Simulation summary

formula	symmetry	system	theory	remark	calculated bandgap energy [eV]	measured
Si	-	-	PBEsol0	-	1.90	band gap = 1.14 eV (undoped)
Br1 Cs2 N1 Rb2	Pm, No. 6	using the Cs2Rb2NCl cell parameters	WC	-	0.00	-
Hf1 Pd1 Pt1 Si2 Zr1	Pmc21, No. 26	-	GGA-PBEsol	-	0.00	-
niobium chromium carbide (NbCrC)	P3m1, No. 156	-	DFT-LDA	-	0.00	-
ordered In0.5Ga0.5As0.75P0.25	P3m1, No. 156	biaxial ε_∥ = +3%, (10-10) plane	revPBE	-	0.00	-
cubic BaTiO3	Pm-3m, No. 221	biaxial ε_∥ = -1.6%, (001) plane	LDA+U	-	2.15	unstrained BaTiO3 (Pm-3m): band gap = 3.41 eV (thermal gap from high-temperature equilibrium conductivity (above 600 C), conductivity minimum vs PO2)
Hf3SiO8	Immm	+0.8% uniaxial strain along [010]	GGA-PBE	-	2.71	-
half-Heusler HfNiSi	-	-	GW (G0W0@PBE)	-	1.28	-
Ge11 Si1	P3m1, No. 156	-	HSE	doubtful: the step to a band edge, which was taken from another method's bands, may not hold here	0.17	-
CuAu-ordered GaP0.5As0.5	P-4m2, No. 115	biaxial ε_∥ = +1%, (100) plane	GW (G0W0@PBE)	-	1.33	unstrained GaP0.5As0.5 (alloy, F-43m): band gap = 2.05 eV
Mn7FeNi8	Fmmm	-	r2SCAN+rVV10	-	0.00	-
ordered W0.5Mo0.5Se2	P-3m1, No. 164	-	HSE06@PBE	-	1.33	W0.5Mo0.5Se2 (monolayer, P63/mmc): optical gap = 1.57 eV (monolayer, 300 K, photoluminescence)